1. Ni2MnGa [Fm-3m]: revPBE+D3 a-axis lattice constant 5.720 angstrom; vs experiment: a = 5.81 Å (austenite)
2. skutterudite RhAs3: r2SCAN+D3 a-axis lattice constant 8.458 angstrom; vs experiment: a = 8.443 Å
3. Mg3Al2Si3O12 [Ia-3d]: r²SCAN a-axis lattice constant 11.444 angstrom; vs experiment: a = 11.459 Å (pyrope)
4. LaAuSb2 [P4/nmm]: GGA-PBE a-axis lattice constant 4.495 angstrom, c 10.531 angstrom; vs experiment: a = 4.434, c = 10.472 Å (tetragonal ZrCuSi2 type, powder XRD)
5. ICl [P21/c]: optB88-vdW a-axis lattice constant 11.782 angstrom, unit-cell parameter b 4.332 angstrom, c 11.900 angstrom, β 117.09 degrees
6. Ta4AlC3 [P63/mmc]: PBE+D3 a-axis lattice constant 3.114 angstrom, c 24.020 angstrom; vs experiment: a = 3.09, c = 23.7 Å (β)
7. rhombohedral S [R-3]: LAK a-axis lattice constant 10.938 angstrom, c 4.362 angstrom; vs experiment: a = 10.818, c = 4.28 Å (rhombohedral, S6 rings, 298 K, X-ray diffraction)
8. Gd4GaSbS9 [Aea2]: DFT-LDA a-axis lattice constant 13.317 angstrom, unit-cell parameter b 13.562 angstrom, c 13.846 angstrom; vs experiment: a = 13.573, b = 13.896, c = 14.098 Å (293 K, diffraction, on the paper's own axes)
9. NdVO4 [I41/amd]: PBE+U a-axis lattice constant 7.425 angstrom, c 6.472 angstrom; vs experiment: a = 7.331, c = 6.436 Å (zircon, powder XRD Rietveld)
10. Nb4AlC3 MAX phase: rVV10 a-axis lattice constant 3.168 angstrom, c 24.412 angstrom; vs experiment: a = 3.123, c = 24.109 Å (413 MAX phase)
11. SmNbO4 [C2/c]: GGA-PBE a-axis lattice constant 7.338 angstrom, unit-cell parameter b 11.347 angstrom, c 5.224 angstrom, β 132.70 degrees; vs experiment: b = 11.18 Å (powder XRD, on the paper's own axes)
12. Li2SiO3 [Cmc21]: vdW-DF3-opt2 a-axis lattice constant 9.377 angstrom, unit-cell parameter b 5.373 angstrom, c 4.685 angstrom; vs experiment: a = 9.394, b = 5.404, c = 4.649 Å (298 K, diffraction, on the paper's own axes)